Simulation summary

crystal; symmetry; case; theory; remark; result; experiment
Ag5Li3; P4/mmm; at 9 GPa; PBEsol; -; density of states within about 0.2 eV of the Fermi energy 0.319 states/eV per atom; -
WMo₃VC₅; #38; +1% axial strain in the [001] direction; r²SCAN; -; "density of states within about 0.2 eV of the Fermi energy 0.372 states/eV per atom; strain energy Es 1.491 meV atom⁻¹; uniaxial stress (tension positive) 4.975 GPa"; -
MnPdP; #59; up-down-up-down spin configuration; LDA; -; largest atomic spin magnetic moment 0.013 Bohr magnetons; -
Mg5Ni3O8; R-3m; spins up-up-down; HLE16; -; largest atomic spin magnetic moment 1.493 Bohr magnetons; -
Ca₃V₂O₆; #167; -; r²SCAN; -; formation energy from the elements -2.98 eV atom⁻¹; -
Ir₃NiSi₂; #122; -; HSE06; doubtful: it includes the strain energy of another functional's geometry; formation energy from the elements -0.61 eV atom⁻¹; -
2H-barium nickelate; -; biaxial ε∥ = +2%, (11-20) plane; TPSSh; -; calculated smallest direct gap 2.619 eV; -
NbSn2S4Se2; P3m1; -; rev-vdW-DF2; -; density of states within about 0.2 eV of the Fermi energy 0.394 states/eV per atom; -
copper cobalt tin sulfide; #121; -; PET-OMat-S (machine-learned potential); not the ground state; volume per atom 19.8 Å³/atom; volume 19.63 Å³/atom (diffraction)
Ba₂FePtO₆; #225; -; mBEEF; -; "density of states within about 0.2 eV of the Fermi energy 0.344 states/eV per atom; spin polarization near the Fermi level -91.91 %; largest atomic spin magnetic moment 3.979 Bohr magnetons"; -
InGaMgSe₄; #160; -; SevenNet-l3i5 (machine-learned potential); -; lowest ω_opt(Γ) (< 0 if imaginary) 27.34 cm⁻¹; -
beta-acetonitrile (MeCN); -; -; r2SCAN+D3(BJ); -; calculated smallest direct gap 7.088 eV; -
Ag₂Co₃; #139; -; MVS; -; magnetization M 1.10 Bohr magnetons per atom; -
LaLu₂TaO₇; #63; biaxial ε∥ = +0.75%, (001) plane; PBEsol; -; "median energy of optical transitions 8.313 eV; strain energy Es 1.211 meV atom⁻¹; average in-plane stress (tensile positive) 2.269 GPa"; -
MoFe2Pt3; P4/mmm; -1.6% biaxial strain in the (001) plane; MACE-MPA-0 (machine-learned potential); -; "strain energy Es 9.729 meV atom⁻¹; average in-plane stress (tensile positive) -6.967 GPa"; -
BaIrPtO₆; #149; -; mTASK; -; calculated energy band gap 0.33 eV; -
U₂Co₃Si; #194; -; MACE-MPA-0 (machine-learned potential); -; volume per atom 13.9 Å³/atom; -
Mo₄C₃; #166; -; vdW-DF-cx; -; formation energy from the elements -0.04 eV atom⁻¹; -
MgCd₃Te₄; #115; -; LDA; -; electron effective mass m* 0.09 m0; -
TaNbW₂Co₈; #156; -1.5% axial strain in the [1-100] direction; r²SCAN; -; "density of states within about 0.4 eV of the Fermi energy 1.384 states/eV per atom; strain energy Es 3.537 meV atom⁻¹; uniaxial stress (tension positive) -6.301 GPa"; -
CdSnO₂; #31; -; r²SCAN; -; volume per atom 16.0 Å³/atom; -
Ta2Pt2Se5Te3; P3m1; -; rVV10; -; volume per atom 24.8 Å³/atom; -
GaAl₃P₂Sb₂; #38; -; optB88-vdW; doubtful; electron effective mass m* 0.13 m0; -
Y₂CuZn₄Ga₃; #115; -; HSE06; -; K0 82 GPa; -
zinc telluride; #62; -; B3PW91; -; calculated energy band gap 2.15 eV; ZnTe (F-43m): band gap 2.26 eV
Co₅Pd₂Ni; #160; -; EAM (force field); -; K0 171 GPa; -
C₄Br₄S₃; #2; -; r2SCAN+D3(BJ); -; volume per atom 22.9 Å³/atom; -
coloradoite (mercury telluride); -; -; TM; -; ΔE relative to P42/mnm -47.59 meV atom⁻¹; -
uranium diantimonide; #129; -; PBEsol+SOC; not the ground state; "density of states within about 0.2 eV of the Fermi energy 1.934 states/eV per atom; largest atomic spin magnetic moment 1.331 Bohr magnetons; largest single-atom μ_orb (magnitude) 2.410 Bohr magnetons; ΔE relative to Pnma -46.06 meV atom⁻¹"; ordered moment 1.9 μB (single crystal, for U, elastic neutron scattering)
Hf₄Fe₄Co₂Rh₂AlIn₃; #42; -; PBEsol+DMFT; -; "largest long-lived d-shell local moment in the paramagnetic state 0.307 Bohr magnetons; largest instantaneous d-shell magnetic moment 1.733 Bohr magnetons; mass enhancement factor 1.624"; -
α-cristobalite GeO2; P41212; -1% uniaxial strain along [100]; HSE06; -; calculated energy band gap 5.56 eV; unstrained GeO2 (rutile, P42/mnm): band gap 4.6 eV (single crystal, spectroscopic ellipsometry)
nickel; -; -; r2SCAN+SOC; -; "density of states within about 0.2 eV of the Fermi energy 1.292 states/eV per atom; largest atomic spin magnetic moment 0.734 Bohr magnetons; largest single-atom μ_orb (magnitude) 0.049 Bohr magnetons"; ordered moment 0.6 μB (fcc, for Ni, 0 K, neutron diffraction)